Task: estimate the PET-MAD-S 1.6+D3(BJ) (machine-learned potential) result for HfSi2S6 (P-31m).
Answer: average volume per atom 20.0 Å³ per atom

Task: estimate the PBE0+SOC result for Ga$_{7}$Sb$_{5}$As$_{2}$ (R3m) (pressurized to 2 GPa).
Answer: average volume per atom 26.3 Å³ per atom

Q: What does optPBE-vdW give for beta-HgS (+3% isotropic strain within the (001) plane)?
A: The average volume per atom is 27.7 Å³ per atom.
When unstrained HgS (F-43m) is measured, the volume is 25.05 Å³/atom (diffraction).

Q: What does GFN1-xTB (tight binding) give for Si2CGe (P-4m2)?
A: The average volume per atom is 16.3 Å³ per atom.

Task: estimate the DFT-PBEsol result for CsH2N (Cm) (+1% biaxial strain in the (100) plane).
Answer: average volume per atom 18.3 Å³ per atom

Q: What does DFT-r2SCAN give for InGa5AlSb7 (R3m)?
A: The average volume per atom is 29.8 Å³ per atom.

Task: estimate the MACE-MPA-0 (machine-learned potential) result for PtPdAgIn (Pmmm).
Answer: average volume per atom 17.1 Å³ per atom

Q: What does PET-OMAD-S (machine-learned potential) give for Mo$_{2}$ZnC (P$\bar{6}$m2)?
A: The average volume per atom is 12.7 Å³ per atom.

Q: What does r2SCAN+rVV10 give for ordered Cd$_{0.5}$Hg$_{0.5}$Te (R3m)?
A: The average volume per atom is 34.7 Å³ per atom.

Q: What does DFT (LDA) give for Sr$_{2}$LaNi (P4mm)?
A: The average volume per atom is 31.5 Å³ per atom.

Q: What does DFT-HSE06 give for BaAg$_{2}$SnS$_{2}$Se$_{2}$ (C2) (+2% isotropic strain within the (001) plane)?
A: The average volume per atom is 27.9 Å³ per atom.

Q: What does DFT-r2SCAN give for cubic SrF$_{2}$ (Fm$\bar{3}$m) (initial structure: fluorite)?
A: The average volume per atom is 16.2 Å³ per atom.
As measured, it has a volume of 16.26 Å³/atom (diffraction).

Task: estimate the DFT-r2SCAN result for RhNiAl$_{2}$ (Cm).
Answer: average volume per atom 12.9 Å³ per atom

Task: estimate the DFT-PBEsol result for LiCa$_{2}$AlO$_{4}$ (I$\bar{4}$2m).
Answer: average volume per atom 13.8 Å³ per atom

Task: estimate the DFT-PBEsol result for Pb$_{4}$SnSTe$_{4}$ (R$\bar{3}$m) (+2% isotropic strain within the (10$\bar{1}$0) plane).
Answer: average volume per atom 31.9 Å³ per atom

Task: estimate the r2SCAN+D4 result for MgHg$_{3}$Zn$_{2}$S$_{2}$Se$_{4}$ (P1).
Answer: average volume per atom 25.0 Å³ per atom